## Hf₂Ti₂In (Pmmm), 1/1 superlattice
BLYP results
calculated band-gap energy: 0.0 eV

## D022 NbPd₃ (I4/mmm)
WC results
calculated band-gap energy: 0.0 eV

## TiNbC (P-3m1), 2 + 2 superlattice
HSE06 results
calculated band-gap energy: 0.0 eV

## Mg₂YLuAu₄Zn₄ (P2/m), 1/1 superlattice
MS-PBEl results
calculated band-gap energy: 0.0 eV

## CaMgZn2O2S2 (P3m1), 1 + 1 superlattice
HSE06 results
calculated band-gap energy: 3.2 eV

## beta-cristobalite SiO₂ (I4̄2d)
QSGW results
calculated band-gap energy: 10.5 eV
measured: SiO2 (phase not stated): band gap = 9.0 eV (indirect)

## HfZrTi2Te8 (P2/m), 1 + 1 superlattice
r²SCAN+D3(BJ) results
calculated band-gap energy: 0.0 eV

## PdZnO2 (R-3m)
PBEsol results
calculated band-gap energy: 0.0 eV

## Y2CdAg (Fm-3m)
PBEsol results
calculated band-gap energy: 0.0 eV

## MgAlGaSe4 (P222), 3 + 3 superlattice
TM results
calculated band-gap energy: 1.8 eV

## HfS₂ (P6₃/mmc)
HSE06+D3(BJ) results
calculated band-gap energy: 0.9 eV
measured: HfS2 (1T, CdI2-type, P-3m1): band gap = 1.99 eV (300 K, optical absorption)

## BeHgSiGeAs₄ (I4̄), 1/1 superlattice
PBEsol results
calculated band-gap energy: 0.4 eV

## NaLiB₂C₂ (P3̄m1), 3/3 superlattice
PBE0@PBE results
calculated band-gap energy: 2.5 eV

## B2 IrAl (Pm3̄m)
LDA+SOC results
calculated band-gap energy: 0.0 eV

## LaSmMn₂Ga₂ (P4mm), 1/1 superlattice
MVS results
calculated band-gap energy: 0.0 eV

## Au₄CuIn (Cmmm)
r²SCAN+SOC results
calculated band-gap energy: 0.0 eV